SrMg2InGe (strontium magnesium indium germanide) (space group #107) by r2SCAN => lattice constant a 4.578 Å, lattice constant c 12.16 Å, density 4.217 g/cm³, mean distance to the nearest neighbour 2.889 Å, shortest distance between two atoms 2.699 Å
VMoPtNi (space group Pmmm), Ti substituting for V, 1 in 8 by r2SCAN => lattice constant a 3.621 Å, lattice constant b 3.776 Å, lattice constant c 3.951 Å, mean distance from the doped site to its 12 nearest neighbours 2.701 Å, change in volume per atom 0.533 %
D022 NbAl3 (space group I4/mmm), Sc substituting for Nb, 20% Sc by r2SCAN => lattice constant a 3.853 Å, lattice constant c 8.665 Å, mean distance from the doped site to its 12 nearest neighbours 2.858 Å, change in volume per atom 1.989 %
RbGeBr2I (space group P21/m) by HSE06 => lattice constant a 6.383 Å, lattice constant b 7.550 Å, lattice constant c 8.881 Å
NbW3Se8 (niobium tungsten selenide) (space group #25), point defect Cl_{Se} (site 2 of 4), 1 in every 16 substituted by r²SCAN+D3(BJ) => lattice constant a 3.328 Å, lattice constant b 12.73 Å, lattice constant c 5.768 Å, mean distance from the doped site to its 3 nearest neighbours 2.491 Å, change in volume per atom -2.233 %
BaTiO3 (barium titanium oxide) (space group #38), point defect Zr_{Ti}, dopant: Zr, 12.5% by HSE06 => lattice constant a 3.976 Å, lattice constant b 5.733 Å, lattice constant c 5.764 Å, mean distance from the doped site to its 6 nearest neighbours 2.094 Å, change in volume per atom 1.533 %
KBr2Cl (space group Cm), Se substituting for Br (3-fold site), 1 in 16 by PBEsol => lattice constant a 9.989 Å, lattice constant b 4.709 Å, lattice constant c 6.340 Å, mean distance from the doped site to its nearest neighbour 2.342 Å, change in volume per atom 0.438 %
Ba2MgAsSb, (100) surface slab, ~10 Å thick, indexed on the ordered crystal's axes by PBEsol => lattice constant a 7.920 Å, lattice constant b 18.11 Å, mean distance to the nearest neighbour 2.914 Å, height between the outermost atoms 7.969 Å
IrNiSi (iridium nickel silicide) (space group #129) by r2SCAN => lattice constant a 3.512 Å, lattice constant c 5.980 Å
Sc4C2Bi (space group #166) by r2SCAN => lattice constant a 3.393 Å, lattice constant c 39.15 Å
Sc15RuN16 (scandium ruthenium nitride) (space group #229) by r2SCAN => lattice constant a 8.948 Å
TlSe-type TlInTe2 (space group #140) by PBEsol => lattice constant a 8.377 Å, lattice constant c 7.110 Å, density 7.647 g/cm³, mean distance to the nearest neighbour 3.001 Å, shortest distance between two atoms 2.821 Å; vs experiment: a = 8.48, c = 7.189 Å (tetragonal TlSe-type (B37), powder, X-ray diffraction)
LaNiO2 (space group P4/mmm), Pd substituting for Ni, 1 in 8 by r2SCAN => lattice constant a 3.981 Å, lattice constant c 3.354 Å, mean distance from the doped site to its 4 nearest neighbours 2.076 Å, change in volume per atom 1.149 %
Mg4STe3 (space group Pmn21), Br substituting for S, 1 in 4 by r2SCAN => lattice constant a 8.949 Å, lattice constant b 7.722 Å, lattice constant c 7.261 Å, mean distance from the doped site to its 4 nearest neighbours 2.776 Å, change in volume per atom 2.385 %
Cu2InAlS2Se2 (space group #5) by HSE06 => lattice constant a 7.879 Å, lattice constant b 11.11 Å, lattice constant c 5.591 Å, density 4.705 g/cm³, mean distance to the nearest neighbour 2.350 Å, β of the conventional cell 134.9 °
In2GaP3 (indium gallium phosphide) (space group #8), point defect Si_{P} (site 1 of 6), dopant: Si, 16.7% by r2SCAN => lattice constant a 15.22 Å, lattice constant b 4.050 Å, lattice constant c 9.796 Å, mean distance from the doped site to its 4 nearest neighbours 2.494 Å, change in volume per atom 1.218 %